Computed values

| compound | symmetry | system | functional | volume per atom [Å^3/atom] | observed |
|---|---|---|---|---|---|
| Ta3VC2 | P3m1 | - | PET-MAD-S 1.6 (machine-learned potential) | 13.1 | - |
| rock-salt BaTe | Fm-3m | +2% biaxial strain in the (110) plane | PET-OMat-S+D3(BJ) (machine-learned potential) | 43.9 | unstrained BaTe (Fm-3m): volume = 42.62 Å³/atom (diffraction) |
| InN | - | under biaxial strain of -3% in the (0001) plane | DFT (PBEsol) | 14.8 | unstrained InN (P63mc): volume = 15.39 Å³/atom (diffraction) |
| ZnSe | - | [001] axis strained uniaxially by -2.4% | DFT (PBE) | 24.0 | unstrained ZnSe (F-43m): volume = 22.55 Å³/atom (diffraction) |